DFT (PBEsol) run on TiNbC in P3m1 finished: density ρ = 6.401 g/cm^3, avg. NN distance rNN = 2.134 angstrom, lattice parameter a = 3.058 angstrom, lattice constant c = 4.895 angstrom, average distance from the Ti site to its 3 nearest neighbors = 2.116 angstrom
DFT-LDA run on TiSiC2 in P-4m2 finished: formation enthalpy = -0.10 eV atom⁻¹
PBE0 run on K2NiF4-type strontium orthotitanate, -1.5% [001] uniaxial strain finished: calculated band gap = 4.21 eV; vs experiment: unstrained Sr2TiO4 (Ruddlesden-Popper n=1 layered perovskite, tetragonal, I4/mmm): band gap = 3.33 eV (powder, UV-Vis diffuse reflectance)
DFT (PBEsol) run on B19 AuCd finished: N(E) within ~0.4 eV of EF = 0.281 states/eV per atom, shear modulus (VRH average) = 22.36 GPa, Hill-averaged Young's modulus = 63.07 GPa, Γ-point frequency of the computational cell's topmost phonon branch = 153.4 cm-1, Poisson's ratio (Hill) = 0.410, polycrystalline longitudinal sound velocity = 3.234 km/s
DFT (PBEsol) run on rubidium chloride in Pm-3m finished: K0 = 20 GPa; vs experiment: bulk modulus = 18.2 GPa (CsCl structure, high-pressure phase, equation-of-state fit extrapolated to zero pressure, high-pressure X-ray diffraction)
DFT (PBEsol) run on CuAu-ordered GaAlN2, ε_biax = -1% in the (001) plane finished: calculated minimum direct band gap = 2.811 eV
DFT (PBEsol) run on CuMgPdSn in F-43m finished: density ρ = 8.063 g/cm^3, avg. NN distance rNN = 2.756 angstrom, lattice parameter a = 6.365 angstrom, average distance from the Cu site to its 8 nearest neighbors = 2.756 angstrom
PET-MAD-S 1.6 (machine-learned potential) run on GaInN2 in R-3m finished: shear modulus (VRH average) = 108.3 GPa, Hill-averaged Young's modulus = 277.7 GPa, elastic tensor component C11 = 382.2 GPa, elastic tensor component C12 = 155.2 GPa, elastic tensor component C13 = 99.45 GPa, elastic tensor component C33 = 438.9 GPa
PET-OMAD-S (machine-learned potential) run on A-lanthana, 8 GPa (remark: doubtful: it relaxed to a cell whose proportions differ from the given one's by over 8%) finished: shear modulus (VRH average) = 92.65 GPa, Hill-averaged Young's modulus = 196.1 GPa, elastic tensor component C11 = 200.1 GPa, elastic tensor component C12 = -50.99 GPa, elastic tensor component C13 = 48.29 GPa, elastic tensor component C33 = 203.5 GPa
DFT-LDA run on Lu3PbC in Pm-3m finished: mean atomic volume = 20.2 Å³/atom
PET-OMAD-S (machine-learned potential) run on Rb2PtC2 in P-3m1 finished: K0 = 40 GPa
DFT (PBEsol) run on CaCu2Sb2 in P-3m1 finished: formation enthalpy = -0.30 eV atom⁻¹
DFT (PBEsol) run on VW2MoC4 in Pmm2 finished: mean atomic volume = 10.0 Å³/atom
DFT (PBEsol) run on SnSiO4 in I-4, -1.2% uniaxial strain along [001] finished: calculated band gap = 3.26 eV
DFT (PBEsol) run on BeZn2S3 in P3m1 finished: static εr = 8.6
DFT (PBE) run on niobium arsenide in I4_1md finished: mean atomic volume = 17.7 Å³/atom; vs experiment: volume = 17.39 Å³/atom (diffraction)
GW (G₀W₀@LDA) run on ZB gallium(III) arsenide, 3 GPa finished: calculated band gap = 1.32 eV; vs experiment: GaAs (sphalerite, F-43m) at ambient pressure: band gap = 1.42 eV (298 K)
rev-vdW-DF2 run on NaSn in P4/mmm finished: mean atomic volume = 27.0 Å³/atom; vs experiment: NaSn (I41/acd): volume = 29.73 Å³/atom (diffraction)
PET-MAD-S 1.6+D3(BJ) (machine-learned potential) run on cubic Ca3PCl3, ε_biax = -3% in the (001) plane finished: energy relative to the unstrained structure = 18.40 meV/atom, average of the two in-plane principal stresses (tension taken as positive) = -4.153 GPa
DFT (PBEsol) run on potassium hexafluorostannate(IV) in Fm-3m finished: Poisson's ratio (Hill) = 0.324, polycrystalline longitudinal sound velocity = 2.775 km/s, speed of sound (shear waves, polycrystal) = 1.416 km/s, Debye temperature (elastic) = 184.1 K
SCC-DFTB (tight binding) run on fcc elemental silver, ε_biax = -0.75% in the (001) plane finished: N(E) within ~0.2 eV of EF = 0.337 states/eV per atom, average band velocity magnitude at EF = 11.68 10⁵ m/s, energy relative to the unstrained structure = 0.150 meV/atom, average of the two in-plane principal stresses (tension taken as positive) = -0.252 GPa
DFT (PBEsol) run on ZrTi2N3 in P-3m1 finished: formation enthalpy = -1.88 eV atom⁻¹
DFT (PBEsol) run on rock-salt calcium sulphide, +1.2% [001] uniaxial strain finished: density ρ = 2.660 g/cm^3, avg. NN distance rNN = 2.811 angstrom, minimum first-shell coordination distance d_min of Ca = 2.811 angstrom, maximum first-shell bond length around calcium = 2.850 angstrom, average strain perpendicular to the loading direction = -0.168 %; vs experiment: unstrained CaS (oldhamite, cubic, Fm-3m): density = 2.59 g/cm³
rev-vdW-DF2 run on CsCl-type rhodium aluminide finished: formation enthalpy = -1.07 eV atom⁻¹; vs experiment: formation enthalpy = -212.7 kJ/mol (powder, direct synthesis calorimetry)